{"formula": "orthorhombic magnesium germanium diphosphide (MgGeP2)", "sg": "Pna21, No. 33", "xc": "mBJ", "calculated widest gap in the density of states around E_F [eV]": 2.146, "calculated energy separation between the highest filled and lowest empty states [eV]": 2.146, "expt.": "MgGeP2 (sphalerite, F-43m): band gap 2.0 eV"}
{"formula": "orthorhombic KSrCO3F", "sg": "Amm2, No. 38", "case": "Bi_{Sr}, biaxial ε_∥ = +2% on (11-20), doping level 1/4", "xc": "PBE", "calculated widest gap in the density of states around E_F [eV]": 2.577, "calculated energy separation between the highest filled and lowest empty states [eV]": 0.699, "expt.": "undoped KSrCO3F (P-6m2): optical gap 6.36 eV (single crystal, UV transmission cut-off wavelength)"}
{"formula": "Ba2OI2", "sg": "Ibam", "case": "P substituting for O, 1 in 10", "xc": "HSEsol", "remark": "doubtful", "calculated widest gap in the density of states around E_F [eV]": 1.411}
{"formula": "monoclinic ordered Ge0.5Si2.5N4", "sg": "Pm, No. 6", "xc": "GLLB-SC", "calculated widest gap in the density of states around E_F [eV]": 6.059, "calculated energy separation between the highest filled and lowest empty states [eV]": 6.059}
{"formula": "ScIn3Al2N6", "sg": "P3m1", "xc": "PBE", "calculated widest gap in the density of states around E_F [eV]": 0.858, "calculated energy separation between the highest filled and lowest empty states [eV]": 0.858}
{"formula": "tetragonal Li6O2ClBr", "sg": "P4/mmm, No. 123", "xc": "PBE", "calculated widest gap in the density of states around E_F [eV]": 4.609, "calculated energy separation between the highest filled and lowest empty states [eV]": 4.609}
{"formula": "wurtzite cadmium(II) selenide", "case": "neutral Va_{Cd}, 36-site supercell", "xc": "PBEsol", "calculated widest gap in the density of states around E_F [eV]": 0.656, "calculated energy separation between the highest filled and lowest empty states [eV]": 0.000, "expt.": "undoped CdSe (P63mc): band gap 1.7 eV (300 K)"}
{"formula": "rock-salt KCl", "sg": "Fm-3m", "xc": "B3LYP", "calculated widest gap in the density of states around E_F [eV]": 6.674, "calculated energy separation between the highest filled and lowest empty states [eV]": 6.674, "expt.": "band gap 8.5 eV (NaCl type)"}
{"formula": "NaTaN2", "sg": "R-3m", "xc": "HSE06", "calculated widest gap in the density of states around E_F [eV]": 2.273, "calculated energy separation between the highest filled and lowest empty states [eV]": 2.273}
{"formula": "CaHgGeSe3", "sg": "P-6", "xc": "PBE", "calculated widest gap in the density of states around E_F [eV]": 0.662, "calculated energy separation between the highest filled and lowest empty states [eV]": 0.662}
{"formula": "Mg2ZnO3", "sg": "P-3m1", "case": "Al substituting for Zn, 25% Al", "xc": "LDA", "calculated widest gap in the density of states around E_F [eV]": 0.403, "calculated energy separation between the highest filled and lowest empty states [eV]": 0.000}
{"formula": "W2SSe3", "sg": "P3m1", "xc": "HSE06", "calculated widest gap in the density of states around E_F [eV]": 1.356, "calculated energy separation between the highest filled and lowest empty states [eV]": 1.356}
{"formula": "M'-yttrium orthotantalate", "xc": "PBE", "calculated widest gap in the density of states around E_F [eV]": 3.980, "calculated energy separation between the highest filled and lowest empty states [eV]": 3.980, "expt.": "optical gap 5.1 eV (at an unstated temperature, from absorption and luminescence, on a powder)"}
{"formula": "HfZr3O8", "sg": "P-4m2", "xc": "r²SCAN", "calculated widest gap in the density of states around E_F [eV]": 4.704, "calculated energy separation between the highest filled and lowest empty states [eV]": 4.704}
{"formula": "orthorhombic TaSbO5", "sg": "Amm2, No. 38", "case": "vanadium atom occupying an antimony lattice site, on 1 of 4 sublattice sites", "xc": "r²SCAN", "calculated widest gap in the density of states around E_F [eV]": 1.392, "calculated energy separation between the highest filled and lowest empty states [eV]": 1.392}
{"formula": "Mg2Pb2SSe3", "sg": "P1", "case": "neutral Se-on-S antisite (next to 2 Mg and 4 Pb), 32-atom cell", "xc": "r²SCAN", "calculated widest gap in the density of states around E_F [eV]": 1.148, "calculated energy separation between the highest filled and lowest empty states [eV]": 1.148}
{"formula": "orthorhombic Cd2GaTaP4", "sg": "Pmm2, No. 25", "case": "Si_{P} (next to 2 Cd and 2 Ta), on 1 of 16 sublattice sites", "xc": "PBE0", "calculated widest gap in the density of states around E_F [eV]": 1.052, "calculated energy separation between the highest filled and lowest empty states [eV]": 1.052, "total spin magnetic moment of the cell [μB]": 1, "maximum site-projected spin moment [μB]": 0.160}
{"formula": "Ga3AlO6", "sg": "Cm", "case": "N substituting for O (site 3 of 6), 16.7% N", "xc": "PBE", "remark": "doubtful", "calculated widest gap in the density of states around E_F [eV]": 1.713, "expt.": "Al0.5Ga1.5O3 (alloy, monoclinic beta, C2/m): band gap 5.15 eV (film, XPS energy loss onset)"}
{"formula": "rhombohedral GaAlO3", "sg": "R3c, No. 161", "case": "neutral Va_{O}, 40-site supercell", "xc": "PBE0", "calculated widest gap in the density of states around E_F [eV]": 4.974, "calculated energy separation between the highest filled and lowest empty states [eV]": 4.974, "expt.": "GaAlO3 (alloy, R-3c): band gap 6.45 eV (film, XPS energy-loss onset)"}
{"formula": "m-zirconium(IV) oxide", "xc": "PBE0@PBE", "calculated widest gap in the density of states around E_F [eV]": 6.291, "calculated energy separation between the highest filled and lowest empty states [eV]": 6.291, "expt.": "band gap 5.5 eV"}
{"formula": "KNbO2S", "sg": "P4mm", "case": "Cs substituting for K, 1 in 6", "xc": "PBE0@PBE", "calculated widest gap in the density of states around E_F [eV]": 3.743, "calculated energy separation between the highest filled and lowest empty states [eV]": 3.743}
{"formula": "tetragonal ordered Hf0.75Zr0.25O2", "sg": "I-42m, No. 121", "xc": "MS2", "calculated widest gap in the density of states around E_F [eV]": 4.756, "calculated energy separation between the highest filled and lowest empty states [eV]": 4.756}
{"formula": "triclinic ordered CdS0.5Se0.5", "sg": "P1, No. 1", "case": "As_{S} (site 1 of 3), on 1 of 6 sublattice sites", "xc": "PBEsol", "calculated widest gap in the density of states around E_F [eV]": 0.416, "calculated energy separation between the highest filled and lowest empty states [eV]": 0.000}
{"formula": "ScInN2", "sg": "R-3m", "xc": "HSE06", "calculated widest gap in the density of states around E_F [eV]": 2.150, "calculated energy separation between the highest filled and lowest empty states [eV]": 2.150}
{"formula": "trigonal ordered Ga0.5Al0.5N", "sg": "P3m1, No. 156", "case": "Sn_{Al}, on 1 of 9 sublattice sites", "xc": "PBE", "calculated widest gap in the density of states around E_F [eV]": 2.397, "calculated energy separation between the highest filled and lowest empty states [eV]": 0.000}
{"formula": "trigonal SrMg2As2", "sg": "P-3m1, No. 164", "case": "neutral Va_{As}, biaxial ε_∥ = -3%, (0001) plane in the ordered lattice's basis, cell size 30 atoms", "xc": "PBE0", "remark": "doubtful: the moment doesn't fit the electron count, so bands are partly filled on this k-mesh", "calculated widest gap in the density of states around E_F [eV]": 1.635, "calculated energy separation between the highest filled and lowest empty states [eV]": 0.000, "total spin magnetic moment of the cell [μB]": 0.509, "maximum site-projected spin moment [μB]": 0.018}
{"formula": "8H-zinc monosulfide", "sg": "P63mc, No. 186", "case": "Te_{S} (site 1 of 4), on 1 of 24 sublattice sites", "xc": "PBE", "calculated widest gap in the density of states around E_F [eV]": 1.649, "calculated energy separation between the highest filled and lowest empty states [eV]": 1.649, "expt.": "undoped ZnS (8H, P63mc): band gap 3.83 eV"}
{"formula": "trigonal Na3Cl2I", "sg": "P-3m1, No. 164", "case": "S_{I}, 1 in every 4, with +2.4% equibiaxial strain parallel to (0001) in the ordered crystal's frame", "xc": "HSEsol", "calculated widest gap in the density of states around E_F [eV]": 3.298, "calculated energy separation between the highest filled and lowest empty states [eV]": 0.000, "maximum site-projected spin moment [μB]": 0.489}
{"formula": "orthorhombic mercury monoxide", "case": "Br_{O}, on 1 of 16 sublattice sites", "xc": "rVV10", "calculated widest gap in the density of states around E_F [eV]": 0.789, "calculated energy separation between the highest filled and lowest empty states [eV]": 0.000, "expt.": "undoped HgO (Pnma): band gap 2.2 eV"}
{"formula": "Cd2SeTe", "sg": "Pmn21", "xc": "r²SCAN", "calculated widest gap in the density of states around E_F [eV]": 0.824, "calculated energy separation between the highest filled and lowest empty states [eV]": 0.824}
{"formula": "tetragonal Ba2ZrSnO6", "sg": "P4/mmm, No. 123", "xc": "PBE0", "calculated widest gap in the density of states around E_F [eV]": 5.686, "calculated energy separation between the highest filled and lowest empty states [eV]": 5.686, "expt.": "BaZr0.5Sn0.5O3 (alloy, Pm-3m): band gap 4.2 eV (UV-vis diffuse reflectance at room temperature)"}
{"formula": "orthorhombic CrAlO2Cl2", "sg": "Pmm2, No. 25", "xc": "vdW-DF-C09", "calculated widest gap in the density of states around E_F [eV]": 1.022, "calculated energy separation between the highest filled and lowest empty states [eV]": 1.022}